Calculated properties

Within PBEsol, YScGa2N4 [P4mm] is found to have a formation energy per atom of -1.00 eV per atom.
Cs<sub>3</sub>KI<sub>4</sub> [Pm-3m] was studied in PBEsol, where its longitudinal wave velocity of the polycrystalline aggregate equals 2.132 km s⁻¹, its transverse wave speed c<sub>T</sub> in a polycrystalline solid equals 1.132 km s⁻¹ and its Debye temperature from elastic constants equals 99.99 K.
Cd4Te3Se [P-43m] was studied in PBE, where its ΔE<sub>mix</sub> vs. F-43m CdTe and F-43m CdSe equals 10.06 meV atom⁻¹.
AlBNP [R3m] (+3% shear strain between [1-100] and [0001]) was studied in PBEsol on HSE06 bands+SOC (remark: doubtful), where its isotropically averaged hole mobility (T = 300 K) equals 170.2 cm2/V·s.
Within r2SCAN, NbSiC<sub>2</sub> [P-4m2] is found to have a resistivity–mean free path product in the basal plane of 8.891 10⁻¹⁶ Ω m² and a ρλ product along [001] of 12.90 10⁻¹⁶ Ω m².
alpha-lithium aluminate (+1.6% biaxial strain in the (11-20) plane) was studied in r2SCAN, where its electron band mass equals 0.51 m0.
AlGaN<sub>2</sub> [I-42d] was studied in PBEsol, where its average volume per atom equals 10.9 Å³ per atom.
Zr<sub>2</sub>TaNbN<sub>4</sub> [P-6m2] was studied in r2SCAN, where its formation energy per atom equals -1.56 eV per atom.
Within PBEsol, silicon carbide [Imm2] is found to have a Debye temperature from elastic constants of 977.2 K. Experimentally, SiC (3C, F-43m) has a Debye temperature of 1200 K (300 K).
magnesium germanium nitride [R3m] was studied in r2SCAN+rVV10, where its electron band mass equals 0.15 m0.
MgZn<sub>2</sub>Te<sub>3</sub> [P3m1] was studied in LDA, where its formation energy per atom equals -0.53 eV per atom.
Within Stillinger-Weber (force field), zinc-blende cadmium telluride [F-43m] is found to have an average volume per atom of 34.4 Å³ per atom. Experiment gives it a volume of 34.01 Å³/atom (diffraction).
Within PBEsol, Al<sub>2</sub>ScInN<sub>4</sub> [P4mm] is found to have an isotropic shear modulus μ (Hill approximation) of 140.8 GPa, a Young's modulus (Voigt–Reuss–Hill average) of 344.4 GPa, a second-order elastic constant C<sub>11</sub> of 427.6 GPa, a second-order elastic constant C<sub>12</sub> of 59.94 GPa and a second-order elastic constant C<sub>13</sub> of 136.2 GPa.
Al<sub>4</sub>AsP<sub>3</sub> [P-43m] was studied in PET-OMat-S+D3(BJ) (machine-learned potential), where its average volume per atom equals 20.8 Å³ per atom.
Within PBE, Al3In [I4/mmm] (remark: doubtful: it includes the strain energy of another functional's geometry) is found to have a mixing enthalpy (reference states: In and Al, both in space group I4/mmm) of 162.0 meV atom⁻¹.
TiNbCN [P4/mmm] was studied in MACE-MPA-0 (machine-learned potential) (remark: without LO-TO splitting), where its highest optical phonon frequency at Γ equals 525 1/cm.